Calculated properties

According to r²SCAN+U, Cu₂F₉Fe in P-3m1 has a largest local moment of 3.95 Bohr magnetons, a saturation magnetisation μ_0M_s of 0.00 T and a ferromagnetic stabilization energy relative to the lowest competing magnetic order of -159 meV per magnetic atom.

At the r²SCAN+rVV10 level, Rb5Nb4VO15 in Pma2 shows a ΔEf of -2.71 eV/atom.

According to optB86b-vdW, TlBi2O4I in P4/mmm has a magnetic moment per atom of 0.00 μ_B/atom.

According to r2SCAN, Fe₃Na₇O₈ in C2 has an average volume per atom of 13.4 Å³/atom. In the lab, Fe3Na7O8 (P-1) shows a volume of 13.89 Å³/atom (diffraction).

According to HSE06, ordered Ba₀.₅Sr₀.₅MoO₄ in P-3m1 has a theoretical minimum direct energy gap of 6.14 eV and a D_calc of 3.73 g/cm^3. Experimentally, Ba0.5Sr0.5MoO4 (alloy, I41/a) has a band gap of 4.71 eV (nanostructure, UV-visible absorption).

According to r²SCANh, tetragonal BiLaOS₂ has a ΔEf of -1.96 eV/atom.

At the r²SCAN+rVV10 level, BrCl₂PbTl in Cmcm shows a D_calc of 6.01 g/cm^3, an energy relative to competing phases of 41 meV/atom and an E_coh of 3.14 eV/atom.

At the DD-r²SCANH level, BeCO3 in Cc shows a theoretical band gap of 10.51 eV.

According to r2SCAN, EuN₂Zr in Fd-3m has a modulus of rigidity of 128 GPa and a tensile modulus of 311 GPa.

At the r2SCAN level, FeI₆LiRu in P312 shows an average volume per atom of 33.1 Å³/atom.

According to r2SCAN, KSe₃Ta in Pna2₁ has an average volume per atom of 28.5 Å³/atom.

According to r2SCAN, NaYSe2 in R-3m has an energy required to release solid Se of 3.97 eV/atom and a mass of selenium liberated in step 1 relative to initial sample mass of 29.3 %.

At the PBEsol level, O₂Si in I-4m2 shows a magnetic moment per atom of 0.00 μ_B/atom.

According to r²SCAN+U, PdVF7 in P-1 has a largest local moment of 1.33 Bohr magnetons, a saturation magnetisation μ_0M_s of 0.00 T and a ferromagnetic stabilization energy relative to the lowest competing magnetic order of -135 meV per magnetic atom.

At the HSE06 level, BaHgTe₂ in I4/mcm shows a ΔEf of -1.10 eV/atom.

At the HSEsol level, Cs₂P₂Rb₂Zn in R-3m shows a ΔEf of -0.41 eV/atom.